DFT results

r2SCAN run on RuNb5 (space group C2/m) finished: density of states within about 0.4 eV of the Fermi level = 0.710 states/eV per atom
PBEsol run on AuPdVTa5 (space group Pmm2), superlattice with a 1 + 1 repeat finished: volume = 16.6 Å³ per atom
r²SCAN+rVV10 run on PtCo4Mo (space group F-43m) (remark: doubtful) finished: magnetic moment = 1.06 μB per atom
SevenNet-0 (machine-learned potential) run on TiYGe (space group P4/nmm) finished: volume = 21.2 Å³ per atom; vs experiment: volume = 20.85 Å³/atom (diffraction)
LDA run on CdSiO3 (space group Pm-3m) (remark: doubtful: it includes the strain energy of another functional's geometry) finished: formation energy = -2.18 eV per atom; vs experiment: CdSiO3 (monoclinic, P21/c): formation enthalpy = -1189 kJ/mol (298 K)
MACE-MPA-0 (machine-learned potential) run on Co2HfSiGe (space group P4/mmm), 2 + 2 superlattice finished: bulk modulus = 181 GPa
RPA@PBEsol run on TaFe2Pt (space group P4/mmm) (remark: doubtful: it includes the strain energy of another functional's geometry) finished: formation energy = -0.29 eV per atom
SevenNet-0 (machine-learned potential) run on Ir5WTi3Ta3 (space group Cmmm), superlattice with a 2 + 2 repeat (remark: doubtful: it relaxed to a cell whose proportions differ from the given one's by over 8%) finished: volume = 15.9 Å³ per atom
PBEsol run on SnNiGd (space group P63/mmc) finished: formation energy = -0.65 eV per atom
r²SCAN-L run on PtW (space group Pmma) finished: theoretical band gap = 0.00 eV
r2SCAN run on GaCdNiCo2CuFe2 (space group Pmm2), superlattice with a 3 + 3 repeat finished: density of states within about 0.4 eV of the Fermi level = 0.511 states/eV per atom, spin polarisation near the Fermi level = -38.52 %, largest spin moment on one atom = 3.024 μB
MACE-MPA-0 (machine-learned potential) run on Al3CuRh4 (space group Pmmm) finished: bulk modulus = 193 GPa